First-principles data

| crystal | symmetry | experiment | method | remark | result |
|---|---|---|---|---|---|
| MnTi3Sb2(PO4)6 | P1, No. 1 | - | r2SCAN+U | - | average volume per atom 13.5 Å³ per atom |
| MoSeS | P-6m2, No. 187 | MoSeS (P3m1): band gap 1.96 eV (film, 1 layer, 13 K, scanning tunnelling spectroscopy) | GW (G₀W₀@r2SCAN) | - | computed direct band gap 1.11 eV; quasiparticle weight at the valence band maximum 0.74; Z(CBM) 0.74; computed band gap with SOC 0.95 eV; computed lowest direct bandgap including spin-orbit interaction 1.02 eV |
| CuPd2F11 | Ibam, No. 72 | - | r2SCAN+rVV10 | elastically unstable | stiffness matrix element C44 -2.6 GPa; stiffness matrix element C55 11.6 GPa; stiffness matrix element C66 11.0 GPa |
| Magnéli phase V4O7 | - | - | r2SCAN+U | - | ⟨q_Bader⟩(V) 2.09 e; ⟨q_Bader⟩(O) -1.19 e |
| CsLiPbBr4 | P21/m, No. 11 | - | r2SCAN+rVV10 shifted to the HSE06 gap | - | E_onset (direct absorption, α = 1/μm) 4.43 eV; computed offset of the absorption onset above the band gap 0.05 eV; E_onset (direct absorption, α = 10/μm) 4.71 eV; α_dir(589 nm) 0.00 per μm; η_max of an ideal 0.5 μm thick solar cell (direct transitions only) 0.0 % |
| YAu2Zn4 | Cmmm, No. 65 | - | r2SCAN | - | ΔE_f -0.42 eV/atom |
| LaScIr4 | F-43m, No. 216 | - | r2SCAN | - | Re(ε) at 633 nm -18; imaginary part of the dielectric function at 633 nm 39 |
| Zr5Ge3Si | P63/mcm, No. 193 | - | r2SCAN | - | Si 3p orbital occupancy per atom 2.8; centroid of the occupied Si 3p PDOS (E_F = 0) -3.04 eV |
| Na4CuAgAs2 | C2/m, No. 12 | - | r2SCAN shifted to the HSE06 gap | - | computed offset of the absorption onset above the band gap 0.28 eV; E_onset (direct absorption, α = 10/μm) 1.74 eV; α_dir(589 nm) 29 per μm; η_max of an ideal 0.5 μm thick solar cell (direct transitions only) 27.7 % |
| NaBaSbS3 | P21/c, No. 14 | - | HSE06 | - | computed direct band gap 2.74 eV; computed band gap with SOC 2.68 eV; computed lowest direct bandgap including spin-orbit interaction 2.68 eV |
| Sr2CuIn | Amm2, No. 38 | - | r2SCAN | - | interband ε_2 at 3 eV 5.2; interband ε_2 at 5 eV 3.3 |
| FrHg | Cmcm, No. 63 | - | r2SCAN | - | distance between nearest mercury atoms 3.07 Å; shortest Fr–Hg bond length 3.97 Å |
| BiTiTaO6 | P-31c | - | r2SCAN | - | stiffness matrix element C11 305 GPa; stiffness matrix element C12 138 GPa; stiffness matrix element C13 101 GPa; stiffness matrix element C33 175 GPa; stiffness matrix element C44 74.5 GPa; stiffness matrix element C15 24.5 GPa |
| PdCuAuAl | F-43m, No. 216 | - | r2SCAN | - | ⟨q_Bader⟩(Pd) -0.88 e; ⟨q_Bader⟩(Cu) 0.26 e; ⟨q_Bader⟩(Au) -1.30 e; ⟨q_Bader⟩(Al) 1.92 e |
| AcRhTcO6 | P312 | - | r2SCAN | - | maximum integrated spin magnetization within an atomic sphere 0.73 μ_B |
| Ni2GaO4 | Fd-3m | - | r2SCAN+U | - | unscreened Drude plasma energy 1.92 eV; lowest plasmon energy 1.25 eV; transparency bandwidth above the plasmon resonance 0.00 eV; mean interband ε″ (800–2500 nm) 6.6 |